Experiment gives unstrained RbBr (Fm-3m) a refractive index of 1.52 (at 10600 nm). Experiment gives unstrained RbBr (NaCl structure, Fm-3m) an electronic permittivity of 2.33 (square of refractive index).
Task: estimate the PBEsol+D3(BJ) result for cubic RbBr in #221 (+2% (001) biaxial strain, out-of-plane dimension fixed).
Answer: ⟨ε_∞⟩ 3.050, n_avg (long-wavelength limit, mean over directions) 1.746 and n_e − n_o -0.003

Task: estimate the DFT (PBE) result for Al3InAs4 in P-43m (remark: doubtful).
Answer: ⟨ε_∞⟩ 10.81 and n_avg (long-wavelength limit, mean over directions) 3.288

Measurements on SiC (P63mc) find an electronic permittivity of 6.78 (4-layer polytype, along c, fit to measured refractive indices).
Q: What does AM05 give for 4H-SiC?
A: The ⟨ε_∞⟩ is 7.186.

Q: What does DFT (PBEsol) give for rock-salt CaS in Fm-3m?
A: The ⟨ε_∞⟩ is 5.210, the n_avg (long-wavelength limit, mean over directions) is 2.283 and the n_e − n_o is 0.000.

In the lab, PbTiO3 (P4mm) shows an electronic permittivity of 6.25 and a refractive index of 2.75 (tetragonal, at 589 nm).
Task: estimate the DFT (PBEsol) result for tetragonal PbTiO3.
Answer: ⟨ε_∞⟩ 6.233, n_avg (long-wavelength limit, mean over directions) 2.497 and n_e − n_o -0.062

Task: estimate the BLYP result for trigonal AlBN2 in #156.
Answer: ⟨ε_∞⟩ 4.705, n_avg (long-wavelength limit, mean over directions) 2.169 and n_e − n_o -0.005

Task: estimate the DFT (PBE) result for rhombohedral ZnSiN2 in #160 (remark: doubtful).
Answer: ⟨ε_∞⟩ 6.253

Measurements on ZnO (wurtzite, P63mc) find an electronic permittivity of 3.7 (298 K).
Task: estimate the DFT (PBE) result for B1 ZnO.
Answer: ⟨ε_∞⟩ 5.534